Simulation summary

Ca₃In₆BiSb₂ in C2/m, #12 was studied in r2SCAN, where its volume equals 27 Å³ per atom.
ordered Mg₀.₂₅Zn₀.₇₅Se₀.₅Te₀.₅ in Pm, #6 (using the CdZn₃Se₂Te₂ cell parameters) was studied in BEEF-vdW, where its calculated band gap equals 0.8 eV.
NbCo₄Ag in F-43m, #216 was studied in r2SCAN (remark: doubtful; without LO-TO splitting), where its highest zone-center phonon equals 352 cm⁻¹.
CsBiN in C2/m (+1% biaxial strain in the (010) plane) was studied in HSE06 (remark: doubtful: it relaxed to a cell whose proportions differ from the given one's by over 8%), where its density of states within about 0.2 eV of the Fermi level equals 0.487 states/eV per atom, its energy relative to the unstrained cell equals 0.314 meV/atom and its mean in-plane stress, positive in tension equals 0.105 GPa.
luzonite-type In₀.₇₅Ga₀.₂₅As in P-43m, #215 was studied in LC-ωPBE, where its calculated smallest direct gap equals 4.652 eV. In experiments on In0.75Ga0.25As (alloy, F-43m), the band gap is 0.57 eV (13 K, photoluminescence).
InAl₂BAs₄ in Amm2, #38 was studied in r2SCAN, where its volume equals 22 Å³ per atom.
Within HSE06, Li₄SrSb₂ in R-3m, #166 (shear strain of +3% between the [1-100] and [0001] directions) is found to have a calculated smallest direct gap of 2.046 eV, an energy relative to the unstrained cell of 1.312 meV/atom and a shear stress of 0.604 GPa.
TaW₂Mo₂C₅ in P3m1, #156 was studied in r2SCAN, where its phonon-limited resistivity at 300 K equals 24 μΩ cm.
Ta4NiCo in I422 was studied in r2SCAN, where its lowest optical phonon at the zone centre (negative if imaginary) equals 66.89 cm⁻¹.
Within r2SCAN, ScPd2Ag in P4/mmm is found to have a formation energy of -0.7 eV per atom.
Within PBEsol, zinc-blende GaSb in F-43m (-2% biaxial strain in the (001) plane) is found to have an energy relative to the unstrained cell of 6.179 meV/atom and a mean in-plane stress, positive in tension of -1.813 GPa.
Within PET-MAD-S 1.6 (machine-learned potential), strontium nitride fluoride in R-3m, #166 is found to have an elastic constant C44 of 37.47 GPa, a Poisson's ratio (Hill average) of 0.208, a longitudinal speed of sound in a polycrystal of 4.981 km/s, a transverse speed of sound in a polycrystal of 3.023 km/s and an elastic Debye temperature of 372.3 K.
Within r2SCAN, IrPt in R-3m, #166 (using the IrRh cell parameters) is found to have a resistivity times mean free path, ρλ (in the basal plane) of 4.307 10⁻¹⁶ Ω m² and a resistivity times mean free path, ρλ (along c) of 3.824 10⁻¹⁶ Ω m².
Within PBEsol, ordered PbSi₀.₅Ge₁.₅ in Cm, #8 is found to have an elastic Debye temperature of 221.7 K.
Within HISS, MnZnGa in P4/nmm is found to have a magnetic moment of 1.3 μB per atom.
Within r2SCAN, Sr₂OPo in P4/nmm, #129 is found to have a static dielectric constant of 13.